[PBE+U] CrF7Hf in P21: formation energy per atom = -3.56 eV per atom
[PBE] Zr2Nb3N5 in I4/mmm (remark: doubtful: it includes the strain energy of another functional's geometry): formation energy per atom = -1.28 eV per atom
[PBE] InNiPZn in P3m1: formation energy per atom = -0.12 eV per atom
[PBE] Mo2SSe7Ta2 in P3m1 (remark: doubtful: it includes the strain energy of another functional's geometry): formation energy per atom = -0.76 eV per atom
[WC] CuILi2S3Te in Cm (remark: doubtful: it includes the strain energy of another functional's geometry): formation energy per atom = -0.58 eV per atom
[PBE] AsIn5P2Sb2 in Cm (remark: doubtful: it includes the strain energy of another functional's geometry): formation energy per atom = -0.16 eV per atom
[r2SCAN+rVV10] AsP in R3m (remark: doubtful: it includes the strain energy of another functional's geometry): formation energy per atom = 0.08 eV per atom
[PBEsol] stannite Cu2CdSnSe4 in I-42m: formation energy per atom = -0.34 eV per atom
[RPBE] GeO4Si in P-6m2 (remark: doubtful: it includes the strain energy of another functional's geometry): formation energy per atom = -1.88 eV per atom
[PBEsol] Al5As5PSb in Cm: formation energy per atom = -0.27 eV per atom
[LDA] HfTiO4 in Pc: formation energy per atom = -3.70 eV per atom [lab value: HfTiO4 (orthorhombic alpha-PbO2 type, disordered, Pbcn): formation enthalpy -2034 kJ/mol, or -3.513 eV/atom (powder, 298 K, oxide-melt solution calorimetry with tabulated oxide enthalpies)]
[PBE] La3N5Sc2 in C2/m (remark: doubtful: it includes the strain energy of another functional's geometry): formation energy per atom = -1.39 eV per atom